DFT results

[PBEsol] Pt₃Rh (P6̄m2, #187): near-Fermi-level density of states (DOS, window half-width ≈ 0.2 eV) = 1.846 states/eV per atom, Fermi-surface average of v_F = 2.978 10⁵ m/s, direction-averaged Drude plasma frequency = 6.365 eV, in-plane Drude plasma frequency = 6.938 eV, Drude plasma frequency for light polarized along c = 5.026 eV, orientation-averaged ρλ product = 4.865 10⁻¹⁶ Ω m²
[BEEF-vdW] VAsO5 (P4/nmm) (remark: without LO-TO splitting): highest phonon wavenumber at q = 0 (without LO–TO splitting) = 1044 cm^-1
[r2SCAN] InGa₄AlSb₆ (P3m1, #156) (remark: without LO-TO splitting): highest phonon wavenumber at q = 0 (without LO–TO splitting) = 323 cm^-1
[r2SCAN] CoNi2Ga3 (P4/mmm), at 2 GPa: lattice parameter a = 2.804 Å, lattice parameter c = 8.900 Å, crystallographic density D_x = 9.147 g cm⁻³, mean NN distance = 2.471 Å, shortest center-to-vertex distance in the Co coordination polyhedron = 2.464 Å, longest Co–neighbour distance in the first coordination sphere = 2.464 Å
[MACE-MPA-0 (machine-learned potential)] RhCu₂Mg₃ (P4/mmm, #123): single-crystal elastic constant C44 = 56.44 GPa, Voigt-Reuss-Hill Poisson ratio ν_VRH = 0.279, speed of sound (longitudinal, polycrystalline) = 4.864 km s⁻¹, transverse elastic wave velocity in the polycrystal = 2.694 km s⁻¹, Debye temperature derived from elastic moduli = 358.5 K
[HSE06] Rb3ClBr2 (P-3m1): calculated direct band gap = 5.482 eV
[LAK] LiSnAs (R3̄m, #166), -1% biaxial strain parallel to (101̄0): volume per atom = 24.0 Å^3/atom
[PBEsol] NaCa₂BiO (P4/mmm, #123): ΔE_f = -1.61 eV atom⁻¹
[HSE06] NbCu₅ (F4̄3m, #216), P = 6 GPa: calculated band-gap energy = 0.00 eV
[PBEsol] V6CN2 (P312) (remark: without LO-TO splitting): highest phonon wavenumber at q = 0 (without LO–TO splitting) = 739 cm^-1
[TM] CsGaH2 (Cmcm): ΔE_f = -0.26 eV atom⁻¹
[r2SCAN] AgCr₂BiBr₈ (I422, #97) (remark: not the ground state): electron effective mass m* = 1.10 m₀
[r2SCAN] α-Ga₂O₃, +1% biaxial strain parallel to (101̄0): lattice parameter c = 13.61 Å, crystallographic density D_x = 6.332 g cm⁻³, mean NN distance = 1.934 Å, shortest center-to-vertex distance in the Ga coordination polyhedron = 1.932 Å, longest Ga–neighbour distance in the first coordination sphere = 2.096 Å, (101̄0) out-of-plane strain = -0.796 %; vs experimental value: unstrained Ga2O3 (α, R-3c): a = 4.98, c = 13.43 Å, density 6.4 g/cm³
[HSE06] MoCoAl₂ (P4/mmm, #123) (remark: not the ground state; doubtful): volume per atom = 13.3 Å^3/atom
[PBEsol] Ag₂InSnSb₂ (R3m, #160): lowest zone-center optical phonon frequency (negative if imaginary) = 35.08 cm^-1
[HSE06] V₂TiSiC₄ (P3m1, #156), constrained to the Ta₂TiSiC₄ lattice: lowest zone-center optical phonon frequency (negative if imaginary) = 112.0 cm^-1
[r2SCAN] Cd2Zn3SSe4 (R3m), -3% biaxial strain in the (11-20) plane: strain energy = 14.36 meV per atom, average of the two in-plane principal stresses (tension taken as positive) = -3.121 GPa
[PBEsol] SrAgIn₂Sn (I4mm, #107): single-crystal elastic constant C33 = 101.4 GPa, single-crystal elastic constant C44 = 24.45 GPa, direction-averaged Drude plasma frequency = 4.174 eV, in-plane Drude plasma frequency = 4.884 eV, Drude plasma frequency for light polarized along c = 2.133 eV, orientation-averaged ρλ product = 27.12 10⁻¹⁶ Ω m²
[r2SCAN] CdSn2As2 (R-3m), +3% shear strain between [11-20] and [1-100]: mean NN distance = 2.780 Å, shortest center-to-vertex distance in the Sn coordination polyhedron = 2.758 Å, longest Sn–neighbour distance in the first coordination sphere = 2.763 Å
[r²SCAN0] Cs₃NbSeTe₃ (R3m, #160): calculated direct band gap = 2.984 eV
[optB86b-vdW] CaCu₂GaGe (I4mm, #107): near-Fermi-level density of states (DOS, window half-width ≈ 0.2 eV) = 0.417 states/eV per atom
[GFN1-xTB (tight binding)] ZrSe (P4/nmm, #129) (remark: doubtful: it relaxed to a cell whose proportions differ from the given one's by over 8%): near-Fermi-level density of states (DOS, window half-width ≈ 0.2 eV) = 5.057 states/eV per atom, Fermi-surface average of v_F = 0.645 10⁵ m/s
[r2SCAN] Fr₂RbH₃ (I4/mmm, #139) (remark: without LO-TO splitting): highest phonon wavenumber at q = 0 (without LO–TO splitting) = 634 cm^-1
[BEEF-vdW] CuAu-ordered CuInS₂, +3% biaxial strain parallel to (100) (remark: without LO-TO splitting): highest phonon wavenumber at q = 0 (without LO–TO splitting) = 267 cm^-1; vs experimental value: unstrained CuInS2 (I-42d): highest zone-centre phonon 328 cm⁻¹ (infrared spectroscopy)
[PET-MAD-S 1.6 (machine-learned potential)] Al₂PAs (P3m1, #156), P = 1 GPa: average lattice thermal conductivity at 300 K = 65.96 W/mK, phonon thermal conductivity κ_ph in the plane normal to c at 300 K = 73.06 W/mK, κ_L,c(300 K) = 51.76 W/mK, isotropic average of the lattice thermal conductivity tensor at 300 K in the absence of isotopic disorder = 65.96 W/mK
[rVV10] MoIrAl (Imma, #74) (remark: doubtful: it includes the strain energy of another functional's geometry): ΔE_f = -0.33 eV atom⁻¹
[vdW-DF3-opt2] BCl₃ (P6₃/m, #176): lowest zone-center optical phonon frequency (negative if imaginary) = 45.64 cm^-1
[SCAN+rVV10] Al2B (P-3m1): volume per atom = 12.6 Å^3/atom
[HSE06] BaS₂ (Immm, #71) (remark: doubtful: two programs disagree under PBEsol): calculated band-gap energy = 2.10 eV; vs experimental value: BaS2 (C2/c): band gap 2.72 eV (nanostructure, diffuse reflectance)
[PBEsol] CaAl2O4 (P21/m), -0.8% biaxial strain in the (001) plane: volume per atom = 10.2 Å^3/atom; vs experimental value: unstrained CaAl2O4 (P21/c): volume 12.76 Å³/atom (diffraction)
[PBEsol] BeCdZn₂Te₄ (R3m, #160) (remark: doubtful): ε_s = 11.0
[PBEsol] Cu₂HfAs₂ (P3̄m1, #164): lowest zone-center optical phonon frequency (negative if imaginary) = 84.90 cm^-1